compound; symmetry; system; theory; net magnetization [Bohr magnetons per atom]; experiment
tetragonal Fe2TeS6; P42/mnm; under 15 GPa; LDA; 0.25; -
tetragonal CoNi5Ir; I4mm; -; r2SCAN; 0.88; -
orthorhombic HoSCl; Pmmn; under uniaxial strain of +1.5% in the [001] direction, other dimensions fixed; HSE06+D3(BJ); 1.33; -
orthorhombic manganese tetraboride; Pnnm; biaxially strained by +2% in the (100) plane; PBEsol; 0.11; -
cubic TiCo5; F-43m; biaxially strained by +0.75% in the (001) plane; LDA; 0.96; -
Mn4NiAl5; P4/mmm; -; r2SCAN; 1.07; Ni0.2Mn0.8Al (alloy, Pm-3m): saturation moment per atom = 0.62 μB (4 K, vibrating sample magnetometry)
Zn2VSe4; I-4; -; r2SCAN; 0.14; -
hexagonal uranium monoantimonide; P63/mmc; atoms initially in the NiAs-type arrangement; PBEsol; 1.32; -
tetragonal Co5Ir; P4/mmm; -; PBEsol; 1.26; -
orthorhombic WCoPt6; Fmmm; -; HISS; 0.37; -
tetragonal gadolinium copper oxide; I4/mmm; uniaxially strained by -1.6% along [100]; PBEsol; 2.00; -
Fe2Pd6Au; Fmmm; spins alternating (100) planes; PBEsol; 0.00; -